Within TASK, OsHBr2Cl4 (C2/m) is found to have a maximum site-projected spin moment of 2.047 μB.
When MnF2 (P42/mnm) is measured, the ordered moment is 5.12 μB (for Mn, neutron powder diffraction). manganese(II) fluoride (I4/mmm) was studied in HISS, where its maximum site-projected spin moment equals 4.589 μB.
Within HSEsol, IrBaSiO6 (P312) is found to have a maximum site-projected spin moment of 1.565 μB.
Within HSE06, AgEuTeF (P4/nmm) ([110] axis strained uniaxially by +1.5%) is found to have a maximum site-projected spin moment of 6.724 μB.
oxygen (P42/mnm) was studied in LDA, where its maximum site-projected spin moment equals 0.626 μB.
PbAl2Mn (P63/mmc) was studied in r²SCAN (remark: doubtful), where its maximum site-projected spin moment equals 3.511 μB.
Within HSE06+D3(BJ), vanadium(III) bromide (C2/m) is found to have a maximum site-projected spin moment of 1.919 μB.
Rh2Y5O12 (C2/m) (under 8 GPa pressure) was studied in GGA-PBEsol (remark: doubtful: the smearing may have much effect on the result), where its maximum site-projected spin moment equals 0.558 μB.
MnPb4Se2Te3 (I4mm) (biaxially strained by +2.4% in the (001) plane) was studied in WC (remark: not the ground state), where its maximum site-projected spin moment equals 4.622 μB.
Within r2SCAN+rVV10, OsLaRa2O6 (Fm-3m) is found to have a maximum site-projected spin moment of 2.139 μB and a median photon energy hν for optical transitions of 7.526 eV.
Within SOGGA, BiTl2FeO6 (P1) (spins parallel) is found to have a maximum site-projected spin moment of 3.884 μB.
EuFCl (P4/nmm) (+2% uniaxial strain along [001], other dimensions held) was studied in r2SCANh, where its maximum site-projected spin moment equals 6.626 μB.
Within r²SCAN, Ni2AgIO6 (R3) (biaxially strained by +2% in the (0001) plane) (remark: not the ground state) is found to have a maximum site-projected spin moment of 1.700 μB, a strain energy per atom of 7.551 meV atom⁻¹ and an average in-plane stress (tensile positive) of 5.187 GPa.
VMgI4 (C2/m) (collinear up-up-down state) was studied in LDA, where its maximum site-projected spin moment equals 2.590 μB and its ΔE vs. the state converged from a ferromagnetic initial guess equals -4.356 meV per V atom.
FeRu2LaO6 (R3) (biaxially strained by -2.4% in the (0001) plane) was studied in HSE06 (remark: doubtful), where its maximum site-projected spin moment equals 4.112 μB.
Within LDA+U, RbFeF6 (R-3m) (spins 120° spiral) is found to have a maximum site-projected spin moment of 2.495 μB and a ΔE vs. the FM-start solution of -1.024 meV per Fe atom.